KMoO2(AsO4) (Pnma): theory against experiment

Volume. Calculations give 13.85 Å³/atom with r2SCAN. Experiment gives 13.70 Å³/atom (293 K, diffraction).